First-principles data

* MgCd<sub>3</sub>Se<sub>4</sub> [C2/m, monoclinic]: DFT-PBEsol volume 21.8 Å³/atom
* CaAl<sub>2</sub>B<sub>2</sub>O<sub>7</sub> [R32, rhombohedral], at 4 GPa: DFT-r2SCAN volume 12.6 Å³/atom
* Mn<sub>2</sub>FeCo [Pmm2, orthorhombic], at 4 GPa: DFT-r2SCAN volume 10.0 Å³/atom
* wurtzite MnO [P63mc]: SCAN+rVV10 (remark: not the ground state) volume 13.4 Å³/atom; vs experiment: volume 13.26 Å³/atom (diffraction)
* SrCaNI [P-3m1, trigonal], -0.5% biaxial strain in the (0001) plane: DFT-PBEsol volume 23.8 Å³/atom
* beta-AgAlO<sub>2</sub>: DFT-r2SCAN volume 12.7 Å³/atom; vs experiment: volume 12.73 Å³/atom (diffraction)
* Nb<sub>2</sub>Te [P4/nmm, tetragonal]: rVV10 volume 22.4 Å³/atom
* BaB2HfO6 [R-3], -1% uniaxial strain along [11-20]: DFT-PBEsol volume 12.9 Å³/atom; vs experiment: unstrained BaB2HfO6 (R3c): volume 13.00 Å³/atom (295 K, diffraction)
* keutschite (AgCu<sub>2</sub>AsS<sub>4</sub>): rev-vdW-DF2 volume 20.1 Å³/atom
* La<sub>2</sub>Ag<sub>3</sub>AuSi<sub>4</sub> [C222, orthorhombic], at 1.5 GPa: DFT-r2SCAN volume 19.4 Å³/atom
* AgSCO3F3 [R-3]: SevenNet-0+D3(BJ) (machine-learned potential) volume 14.4 Å³/atom; vs experiment: volume 14.78 Å³/atom (100 K, diffraction)
* Pb<sub>7</sub>C<sub>3</sub> [Imm2, orthorhombic]: PET-OMat-S (machine-learned potential) volume 27.0 Å³/atom
* MgO [Fm-3m]: DFT (LDA) volume 9.0 Å³/atom; vs experiment: volume 9.34 Å³/atom (diffraction)
* Cd<sub>2</sub>MnI<sub>6</sub> [P-31m, trigonal]: r²SCAN+rVV10 volume 35.1 Å³/atom
* Hf2TiSe4S2 [C2/m]: rVV10 volume 23.8 Å³/atom
* Hf<sub>2</sub>ZrTiSi<sub>2</sub> [Fmm2, orthorhombic]: optB86b-vdW volume 17.9 Å³/atom
* Ti<sub>2</sub>Cu<sub>3</sub> [C2/m, monoclinic]: DFT-r2SCAN volume 13.6 Å³/atom; vs experiment: Ti2Cu3 (I4/mmm): volume 13.77 Å³/atom (diffraction)
* Sr<sub>2</sub>Ni<sub>2</sub>Ru<sub>2</sub>Si<sub>3</sub>Ge [C2, monoclinic]: r²SCAN+rVV10 volume 17.5 Å³/atom
* GeO<sub>2</sub> [C2/c, monoclinic]: DFT-r2SCAN volume 13.4 Å³/atom; vs experiment: GeO2 (P42/mnm): volume 9.21 Å³/atom (diffraction)
* CsKLi<sub>2</sub>Cl<sub>4</sub> [Cmmm, orthorhombic]: HISS+SOC volume 29.6 Å³/atom
* InGa<sub>4</sub>N<sub>2</sub>As<sub>3</sub> [R3m, rhombohedral], at 1.5 GPa: DFT-r2SCAN volume 18.6 Å³/atom
* In<sub>4</sub>P<sub>3</sub>Sb [Amm2, orthorhombic]: GFN1-xTB (tight binding) volume 28.2 Å³/atom
* cristobalite-type BAsO<sub>4</sub>, -2.4% biaxial strain in the (110) plane: DFT (LDA) volume 10.4 Å³/atom; vs experiment: unstrained BAsO4 (I-4): volume 11.26 Å³/atom (diffraction)
* Fe<sub>5</sub>SiAs [P4/mmm, tetragonal]: MACE-MPA-0 (machine-learned potential) (remark: doubtful: it relaxed to a cell whose proportions differ from the given one's by over 8%) volume 12.2 Å³/atom